{"formula": "hexagonal ordered W₀.₅Mo₀.₅N", "sg": "No. 194", "case": "+1.5% biaxial strain parallel to (0001)", "xc": "r²SCAN", "lattice constant a [Å]": 2.895, "cell length c [Å]": 11.40, "density [g/cm3]": 12.35, "mean NN distance [Å]": 2.171, "smallest first-neighbour distance of tungsten [Å]": 2.146, "distance from W to its farthest first-shell neighbor [Å]": 2.146}
{"formula": "tetragonal ordered In₀.₅Al₀.₅P", "sg": "No. 115", "case": "-0.8% biaxial strain parallel to (001)", "xc": "r²SCAN", "V/N [Å³/atom]": 22.8}
{"formula": "trigonal GeBi₂Sb₂Te₇", "sg": "No. 156", "xc": "LDA", "V/N [Å³/atom]": 31.1}
{"formula": "Li2TaNbO6", "sg": "R3", "case": "+4.5% uniaxial strain along [1-100], other dimensions held", "xc": "PBE", "remark": "doubtful", "hole effective mass mh* harmonically averaged over directions [mₑ]": 2.063}
{"formula": "rock-salt magnesium oxide", "case": "(001) plane strained biaxially by -2.4%, remaining dimensions unchanged", "xc": "GW (G0W0@LDA)", "theoretical Eg^dir [eV]": 7.745, "expt.": "unstrained MgO (rock-salt, Fm-3m): band gap = 7.8 eV (approximate)"}
{"formula": "fluorite lead(II) fluoride", "xc": "LDA", "remark": "without LO-TO splitting", "maximum zone-center phonon frequency (no LO-TO splitting) [1/cm]": 261, "expt.": "highest zone-centre phonon = 257 cm⁻¹ (300 K, Raman scattering)"}
{"formula": "orthorhombic NbWMo₂S₈", "sg": "No. 25", "case": "sheared by +3% between the [100] and [001] axes", "xc": "rev-vdW-DF2", "DOS near EF (about ±0.4 eV) [states/eV per atom]": 0.301, "energy relative to the unstrained structure [meV per atom]": 3.940, "shear component of the stress tensor [GPa]": 2.365}
{"formula": "orthorhombic AuSn₄", "sg": "No. 68", "case": "in the NiSn₄ lattice", "xc": "PBE", "remark": "doubtful", "DOS near EF (about ±0.2 eV) [states/eV per atom]": 0.373}